DFT results

Q: What does r2SCAN meta-GGA give for Ba₂SrPbTe₄ (barium strontium lead telluride) (space group P2/m)?
A: The volume per atom is 40.1 Å^3/atom.

Q: What does r2SCAN meta-GGA give for TiZrSn2P2 (space group P4mm)?
A: The volume per atom is 20.0 Å^3/atom.

Q: What does r2SCAN meta-GGA give for W₄V₂CN₅ (space group P3m1)?
A: The formation energy per atom is -0.46 eV atom⁻¹.

Task: estimate the DFT-LDA result for Zn₂HgSeTe₂ (space group Cm) (remark: doubtful: the gap is so narrow that the bands may be crossed or inverted).
Answer: computed Eg 0.05 eV

Task: estimate the DFT (PBEsol) result for SiGe₃N₄ (space group Pm).
Answer: static k value 10.4

As measured, BiAsO4 (phase not stated) has a formation enthalpy of -795.21 kJ/mol (298.15 K).
Task: estimate the MACE-MPA-0 (machine-learned potential) result for β-bismuth arsenate.
Answer: formation energy per atom -1.47 eV atom⁻¹

Q: What does HSE06 hybrid DFT give for TiTa₂C₂ (titanium tantalum carbide) (space group Immm)?
A: The volume per atom is 12.6 Å^3/atom.

Task: estimate the RS-DDH result for Mg₂HgZn₂S₅ (magnesium mercury zinc sulfide) (space group R3m).
Answer: computed minimum vertical band gap 2.514 eV

Q: What does SCAN give for Au₃VS₂Te₂ (space group Cmm2) (remark: doubtful: it includes the strain energy of another functional's geometry)?
A: The formation energy per atom is -0.32 eV atom⁻¹.

Q: What does r2SCAN+rVV10 give for SnS (space group P63mc)?
A: The minimum optical phonon frequency ω_min at the Γ point (imaginary modes negative) is 22.45 1/cm.

Q: What does DFT (PBEsol) give for LiLaTe₂ (lithium lanthanum telluride) (space group R3̄m)?
A: The average electron effective mass is 0.39 m_e.

Task: estimate the DFT (PBEsol) result for the Zr-Cu-Ga compound Zr₄CuGa (space group I422).
Answer: N(E) within ~0.2 eV of EF 1.029 states/eV per atom, shear modulus (VRH average) 35.08 GPa, Young's modulus E in the Hill approximation 95.68 GPa, elastic constant C11 178.1 GPa, elastic constant C12 77.92 GPa and elastic constant C13 95.46 GPa

Q: What does DFT (PBEsol) give for Sc₂YAlO₆ (scandium yttrium aluminum oxide) (space group R3̄)?
A: The computed minimum vertical band gap is 4.579 eV.

Q: What does r2SCAN meta-GGA give for Ni₄Se₃O (space group I4̄2m)?
A: The formation energy per atom is -0.29 eV atom⁻¹.

Task: estimate the DFT (PBEsol) result for CuGaCl₄ (copper gallium chloride) (space group I4̄).
Answer: elastic constant C33 20.67 GPa, elastic constant C44 9.87 GPa, longitudinal sound velocity vl (polycrystalline) 2.251 km s⁻¹, transverse sound velocity vt of the polycrystalline aggregate 1.417 km s⁻¹ and θD from the mean sound velocity 158.4 K

Task: estimate the r2SCAN meta-GGA result for scandium tantalate (ScTaO₄) (space group I4₁md).
Answer: formation energy per atom -3.46 eV atom⁻¹

Q: What does r2SCAN+rVV10 give for CuAgMnSbS₄ (space group I4̄)?
A: The net spin moment is 0.51 μB/atom.

Task: estimate the r2SCAN meta-GGA result for the W-Co compound WCo₃ (space group I4/mmm).
Answer: net spin moment 0.54 μB/atom

Task: estimate the TASK result for AlBN₂ (space group Pc) (+1% uniaxial strain along [001]).
Answer: computed Eg 4.03 eV

Task: estimate the DFT (PBEsol) result for Zr3CN (space group R-3).
Answer: elastic constant C33 348.6 GPa, elastic constant C44 105.7 GPa, polycrystalline Poisson's ratio ν (Hill average) 0.286, longitudinal sound velocity vl (polycrystalline) 6.943 km s⁻¹, transverse sound velocity vt of the polycrystalline aggregate 3.798 km s⁻¹ and θD from the mean sound velocity 516.2 K

Task: estimate the DFT (PBEsol) result for NaN3 (space group R-3m).
Answer: computed minimum vertical band gap 4.431 eV

Measurements on unstrained BN (hexagonal, AA' stacking, P63/mmc) find a highest zone-centre phonon of 1367 cm⁻¹ (infrared spectroscopy).
Task: estimate the DFT-LDA result for hexagonal boron nitride (+3.6% shear strain between [11-20] and [0001]) (remark: doubtful: differences from other cells or methods may come from unequal k-meshes, smearings or other settings; without LO-TO splitting).
Answer: highest phonon wavenumber at q = 0 (without LO–TO splitting) 1378 1/cm

Measurements on unstrained MnPt3 (Cu3Au type, Pm-3m) find a saturation moment per atom of 1.01 μB (0 K, ordered state).
Task: estimate the HSE06 hybrid DFT result for L12 MnPt3 (space group Pm-3m) (+1% biaxial strain in the (111) plane).
Answer: net spin moment 1.28 μB/atom

Task: estimate the HLE16 result for Na₃HF₂ (space group Immm) (+0.8% uniaxial strain along [001]).
Answer: orientationally averaged electronic relative permittivity εr,∞ 1.832 and polarization-averaged long-wavelength refractive index 1.353